- AgBSeS (Cc): PBEsol0 average volume per atom 20.8 Å³ per atom
- lithia (Li2O) (P42/mnm): LDA average volume per atom 9.3 Å³ per atom [observed: Li2O (Fm-3m): volume = 8.23 Å³/atom (diffraction)]
- molybdenum monocarbide (MoC) (Cmcm), at 12 GPa: PET-OMAD-S (machine-learned potential) average volume per atom 10.3 Å³ per atom
- CdPtSn2O6 (Cmmm), -0.75% uniaxial strain along [001]: TM average volume per atom 12.7 Å³ per atom
- FeCr2S4 (C2/m), at 6 GPa: HSE03 average volume per atom 12.8 Å³ per atom [observed: FeCr2S4 (Fd-3m) at ambient pressure: volume = 17.85 Å³/atom (diffraction)]
- Y3Zn2CdIn6 (C2/m), +2% uniaxial strain along [010]: HSE06 average volume per atom 23.4 Å³ per atom
- Ga7N2P4As (R3m): HSE06 average volume per atom 18.1 Å³ per atom
- BeCu2SnSe2S2 (C2): PBEsol average volume per atom 19.5 Å³ per atom
- barium cadmium tantalate (Ba3CdTa2O9) (P-3m1): PBEsol average volume per atom 14.3 Å³ per atom
- Ti2AlC MAX phase (P63/mmc): rMS-RPBEl average volume per atom 14.0 Å³ per atom
- half-Heusler HfRhAs (F-43m): PET-OMAD-S+D3(BJ) (machine-learned potential) average volume per atom 17.6 Å³ per atom
- barium monotelluride (BaTe) (P63/mmc), at 1.5 GPa: r2SCAN average volume per atom 42.5 Å³ per atom [observed: BaTe (Fm-3m) at ambient pressure: volume = 42.62 Å³/atom (diffraction)]
- Zr2CO (R-3m), +0.5% uniaxial strain along [0001]: HISS+SOC average volume per atom 12.5 Å³ per atom
- NbVW2 (Cmmm): HSE06 average volume per atom 15.5 Å³ per atom
- MnAu7 (I4/mmm): r2SCAN average volume per atom 17.3 Å³ per atom
- Rb4Li4Te3Se (I4mm): PBEsol average volume per atom 30.0 Å³ per atom